DFT results

We ran MS-PBEl on CrZr6As2 (space group No. 189) (under 15 GPa) and found that its average volume per atom is 17.6 Å3/atom. We ran GGA-PBEsol on InScTeS5 (space group No. 1) (with the lattice vectors of InGaTeS5) and found that its electron effective mass m* is 0.98 mₑ. We ran r2SCAN meta-GGA on Cs2AuBi (space group Cmcm) (-1.5% biaxial strain in the (100) plane) and found that its harmonic mean of the directional hole effective masses is 1.402 mₑ, its strain energy is 2.151 meV/atom and its average in-plane stress (tensile positive) is -0.488 GPa. Experimentally, unstrained SnPd3 (cubic (fcc), Pm-3m) has a = 3.97 Å. We ran r2SCAN meta-GGA on L12 SnPd3 (-1.5% isotropic strain within the (111) plane) and found that its unit-cell parameter a is 3.986 angstrom, its D_calc is 11.49 g cm⁻³, its mean nearest-neighbour distance is 2.791 angstrom, its shortest Sn–neighbor distance in the first coordination shell is 2.791 angstrom, its d_max from Sn to its first coordination shell is 2.845 angstrom and its strain perpendicular to the (111) plane is 1.329 %. Experimentally, USb (Fm-3m) has a volume of 29.85 Å³/atom (diffraction). We ran PET-OMat-S (machine-learned potential) on uranium antimonide (space group No. 194) (starting from the NiAs-type structure) and found that its average volume per atom is 29.7 Å3/atom. When CuRbSe (space group No. 194) is calculated with r2SCAN meta-GGA, the harmonic mean of the directional hole effective masses is 0.211 mₑ and the median optical transition energy E_med is 4.382 eV. We ran TASK on bismuth trifluoride (space group No. 63) and found that its computed E_g^dir is 6.753 eV. When chalcopyrite lithium thioindate is calculated with OFR2 (remark: doubtful: it includes the strain energy of another functional's geometry), the ΔH_f is -1.05 eV/atom.